DFT results

Task: estimate the r2SCAN meta-GGA result for Ag2CuSn in Pmm2 (-1% uniaxial strain along [001]).
Answer: maximum first-shell Cu–neighbour separation r_max 3.027 angstrom and average lateral strain 0.392 %

Task: estimate the DFT-LDA result for VAl3O6 in R3 (remark: doubtful: it includes the strain energy of another functional's geometry).
Answer: ΔE_f -3.09 eV/atom

Task: estimate the DFT (PBEsol) result for delafossite CuAlO2 in #166.
Answer: lowest ω_opt(Γ) (< 0 if imaginary) 151.7 cm-1, average electronic part of the relative permittivity 5.652, directionally averaged long-wavelength refractive index 2.377 and optical birefringence (extraordinary minus ordinary) -0.347
Experimentally, it has an electronic permittivity of 3.6 (single crystal, along c, refractive index from interference fringes).

Task: estimate the GLLB-SC result for w-BN in P63mc (+1.12% shear strain between [1-100] and [11-20]).
Answer: calculated minimum direct band gap 10.81 eV
When BN (hexagonal (h-BN), P63/mmc) is measured, the smallest direct gap is 6.4 eV (film, 300 K, photocurrent spectroscopy).

Q: What does WC give for Sn2SSe in P4/mmm (+0.8% uniaxial strain along [100])?
A: The V/N is 25.8 Å³ per atom.

Task: estimate the MACE-MPA-0 (machine-learned potential) result for monoclinic Pt5CoSi2Ge in #6.
Answer: V/N 14.5 Å³ per atom

Q: What does DFT-LDA give for cubic Li2S?
A: The B_0 is 44 GPa.
As measured, Li2S (Fm-3m) has a bulk modulus of 52 GPa.

Task: estimate the DFT (PBE) result for rhombohedral Al4C3 (under biaxial strain of +3.6% in the (11-20) plane, other dimensions fixed) (remark: doubtful).
Answer: average electron effective mass 0.32 mₑ

Q: What does MACE-MPA-0 (machine-learned potential) give for rhombohedral PdNi3Si4 in #146?
A: The single-crystal elastic constant C44 is 52.29 GPa, the polycrystalline Poisson's ratio ν (Hill average) is 0.367, the polycrystalline P-wave velocity is 5.965 km/s, the transverse elastic wave velocity in the polycrystal is 2.735 km/s and the Debye temperature from elastic constants is 401.5 K.

Q: What does DFT (PBE) give for monoclinic Pd3NiGe2Si2 in #6?
A: The V/N is 15.3 Å³ per atom.

Q: What does DFT (PBEsol) give for cubic ThRh2 in #227?
A: The crystallographic density D_x is 13.51 g/cm^3, the mean nearest-neighbor separation is 2.823 angstrom, the cell parameter a is 7.552 angstrom and the average Rh-site bond length (6 nearest neighbors) is 2.670 angstrom.

Task: estimate the vdW-DF2 result for C49 ZrSi2.
Answer: V/N 18.2 Å³ per atom
When ZrSi2 (Cmcm) is measured, the volume is 16.71 Å³/atom (diffraction).

Task: estimate the DFT (PBEsol) result for trigonal ordered Sn0.25Ge0.75 in #164 (biaxially strained by +3% in the (0001) plane).
Answer: E(ε) − E(0) 18.70 meV atom⁻¹ and average in-plane stress (σ_xx + σ_yy)/2 (tensile > 0) 3.667 GPa

Q: What does PBE+D3(BJ) give for γ-Si3N4 in #227?
A: The calculated minimum direct band gap is 3.449 eV.
Experimentally, Si3N4 (Fd-3m) has a band gap of 5.05 eV (γ, spinel).

Task: estimate the DFT (PBE) result for tetragonal ordered Hf0.75Ti0.25O2 in #115 (P = 8 GPa).
Answer: cell parameter a 3.521 angstrom, cell parameter along the c axis 10.24 angstrom, crystallographic density D_x 9.301 g/cm^3, mean nearest-neighbor separation 2.027 angstrom, smallest first-neighbour distance of hafnium 2.034 angstrom and maximum first-shell Hf–neighbour separation r_max 2.045 angstrom

Task: estimate the r²SCAN+rVV10 result for cubic ordered In0.75Ga0.25Sb in #215 (remark: doubtful: it includes the strain energy of another functional's geometry).
Answer: ΔE_f -0.18 eV/atom